First-principles data

Al2B4N3As3 (P3m1) / rev-vdW-DF2 / formation energy from the elements: 0.16 eV atom⁻¹
rock-salt LiH / PBE+D3(BJ) / mean atomic volume: 7.3 Å^3/atom [experiment: volume 8.45 Å³/atom (diffraction)]
Mg3SSeTe (P3m1, trigonal) / DFT (PBE) / density: 3.097 g cm⁻³ / ⟨dNN⟩: 2.569 Å / cell length a: 4.277 Å / lattice constant c: 10.54 Å / average distance from the Mg site to its 4 nearest neighbors: 2.630 Å
3C-GeC / MACE-MPA-0 (machine-learned potential) / formation energy from the elements: 0.36 eV atom⁻¹
Mo2AlC MAX phase / DFT (PBEsol) / electronic density of states near the Fermi level (within about 0.2 eV): 0.516 states/eV per atom
CuZnO2 (R3m, rhombohedral) / DFT (PBE) / ΘD (elastic): 316.1 K
Cd2SnZnO4 (Pmm2, orthorhombic), under uniaxial strain of -1.5% in the [001] direction, other dimensions fixed / DFT-LDA / theoretical Eg^dir: 1.601 eV
CuZr (Pm-3m), +1.5% biaxial strain in the (111) plane / EAM (force field) / mean atomic volume: 17.1 Å^3/atom
CoPdNi2 (Pmm2, orthorhombic) / EAM (force field) / Voigt–Reuss–Hill shear modulus: 53.24 GPa / Young's modulus E in the Hill approximation: 143.2 GPa / Poisson's ratio (Voigt–Reuss–Hill average): 0.345 / polycrystalline longitudinal sound velocity: 4.829 km s⁻¹ / polycrystalline transverse sound velocity: 2.348 km s⁻¹ / ΘD (elastic): 341.6 K
cubic CsPbBr3 (Pm-3m, cubic), -0.75% (001) biaxial strain / LAK / mean atomic volume: 42.2 Å^3/atom [experiment: unstrained CsPbBr3 (Pm-3m): volume 40.45 Å³/atom (diffraction)]
Ni4GeSi (P-6m2, hexagonal), under 6 GPa / PET-OMat-S (machine-learned potential) / mean atomic volume: 11.1 Å^3/atom
HfZr2NbO8 (Pmm2) / DFT (PBEsol) / cell length a: 3.564 Å / unit-cell edge length b: 3.564 Å / lattice constant c: 10.21 Å / density: 7.446 g cm⁻³ / ⟨dNN⟩: 2.062 Å / minimum distance from Hf to its nearest neighbors: 2.061 Å
Mg2SnSiO6 (R3, rhombohedral) / mBJ / theoretical bandgap energy: 5.37 eV
TiMoN2 (P-3m1, trigonal) / WC (remark: doubtful) / electronic density of states near the Fermi level (within about 0.2 eV): 0.257 states/eV per atom
Pd2Pt2GeSi3 (Pm, monoclinic) / PET-OMat-S (machine-learned potential) / softest optical mode frequency at q = 0 (negative if unstable): 47.07 cm-1
NiHgAl4 (R-3m, rhombohedral), -3% (0001) biaxial strain, out-of-plane dimension fixed / DFT (PBEsol) / electronic density of states near the Fermi level (within about 0.2 eV): 0.299 states/eV per atom / E(ε) − E(0): 23.49 meV atom⁻¹ / ⟨σ∥⟩ (tension positive): -7.631 GPa